Simulation summary

NiNaKP (space group P21/m, #11) by r²SCAN+rVV10 (remark: the magnetic order is undecided) -> largest atomic moment 0.19 μB, magnetisation 0.00 T, size of the spin polarisation at Fermi level 0.0 %, lead of parallel spins over the best other order -2.6 meV per magnetic atom
Ti3Pt (space group Pm-3n) by r²SCAN -> largest atomic moment 0.43 μB, size of the spin polarisation at Fermi level 3 %
RuV2 (space group P-3m1, #164) by r²SCAN -> largest atomic moment 0.58 μB, magnetisation 0.00 T, size of the spin polarisation at Fermi level 0.0 %, lead of parallel spins over the best other order -3 meV per magnetic atom
Ti2NiCu (space group Pmm2) by r²SCAN -> largest atomic moment 0.38 μB, size of the spin polarisation at Fermi level 59 %
V3Fe3AsTe3 (space group R3m, #160) by r²SCAN -> largest atomic moment 2.36 μB, magnetisation 0.00 T, size of the spin polarisation at Fermi level 100 %, lead of parallel spins over the best other order -181 meV per magnetic atom
SnFeTi (space group F-43m, #216) by r²SCAN -> largest atomic moment 2.43 μB, size of the spin polarisation at Fermi level 13 %
Re2Al3Ge (space group Amm2) by r²SCAN -> largest atomic moment 0.27 μB, magnetisation 0.09 T, size of the spin polarisation at Fermi level 62 %, lead of parallel spins over the best other order 5.8 meV per magnetic atom
Ru3Ti5 (space group Im-3m, #229) by r²SCAN -> largest atomic moment 1.12 μB, magnetisation 0.00 T, size of the spin polarisation at Fermi level 0.0 %, lead of parallel spins over the best other order -44 meV per magnetic atom
Y2N (space group I41/amd, #141) by r²SCAN -> largest atomic moment 0.11 μB, magnetisation 0.17 T, size of the spin polarisation at Fermi level 34 %
ReLu4Te2 (space group R-3m, #166) by r²SCAN+rVV10 -> largest atomic moment 0.21 μB, magnetisation 0.06 T, size of the spin polarisation at Fermi level 14 %, lead of parallel spins over the best other order 5 meV per magnetic atom
CrLi2F5 (space group C2/m, #12) by r²SCAN+U (remark: the magnetic order is undecided) -> largest atomic moment 2.39 μB, magnetisation 0.40 T, lead of parallel spins over the best other order 0.0 meV per magnetic atom
BiLa2 (space group I4/mmm, #139) by r²SCAN+rVV10 (remark: the magnetic order is undecided) -> largest atomic moment 0.20 μB, magnetisation 0.05 T, size of the spin polarisation at Fermi level 13 %, lead of parallel spins over the best other order 1 meV per magnetic atom
ThUOs4 (space group F-43m) by r²SCAN -> largest atomic moment 2.00 μB, magnetisation 0.22 T, size of the spin polarisation at Fermi level 38 %
Nb2Te (space group P4/nmm, #129) by r²SCAN (remark: the magnetic order is undecided) -> largest atomic moment 0.06 μB, magnetisation 0.01 T, size of the spin polarisation at Fermi level 14 %, lead of parallel spins over the best other order 0.0 meV per magnetic atom
BiMnCs (space group P4/nmm, #129) by r²SCAN+rVV10 -> largest atomic moment 4.38 μB, magnetisation 0.00 T, lead of parallel spins over the best other order -202 meV per magnetic atom; vs observed: ordered moment 4.33 μB (powder, for Mn, 8.5 K, neutron diffraction)
BeMn (space group Pm-3m, #221) by r²SCAN -> largest atomic moment 2.79 μB, magnetisation 1.59 T, size of the spin polarisation at Fermi level 53 %, lead of parallel spins over the best other order 53 meV per magnetic atom
MoCoN2 (space group R3m, #160) by r²SCAN -> largest atomic moment 2.30 μB, magnetisation 0.00 T
Fe2HoBaO5 (space group P4/mmm, #123) by PBEsol (remark: 4f moments left out) -> largest atomic moment 3.04 μB, magnetisation 0.00 T, size of the spin polarisation at Fermi level 0.0 %, lead of parallel spins over the best other order -31 meV per magnetic atom
SmCo2O2 (space group C2/m) by r²SCAN (remark: 4f moments left out) -> largest atomic moment 2.16 μB, size of the spin polarisation at Fermi level 50 %
Rh2PaB2C (space group I4/mmm, #139) by r²SCAN -> largest atomic moment 0.50 μB, magnetisation 0.11 T, size of the spin polarisation at Fermi level 44 %, lead of parallel spins over the best other order 19.6 meV per magnetic atom
Zr3Mg2S6 (space group C2/m, #12) by r²SCAN -> largest atomic moment 0.19 μB, magnetisation 0.05 T, size of the spin polarisation at Fermi level 11 %, lead of parallel spins over the best other order 11.2 meV per magnetic atom
Mn3SeS2 (space group Imm2) by r²SCAN+rVV10 -> largest atomic moment 4.12 μB, magnetisation 0.00 T, lead of parallel spins over the best other order -186 meV per magnetic atom
VNaCs2Cl6 (space group Fm-3m, #225) by r²SCAN+rVV10 (remark: the magnetic order is undecided) -> largest atomic moment 1.73 μB, magnetisation 0.09 T, lead of parallel spins over the best other order 1 meV per magnetic atom
Al3Ti2Li7 (space group P4mm, #99) by r²SCAN (remark: the magnetic order is undecided) -> largest atomic moment 0.78 μB, magnetisation 0.10 T, size of the spin polarisation at Fermi level 12 %, lead of parallel spins over the best other order 1 meV per magnetic atom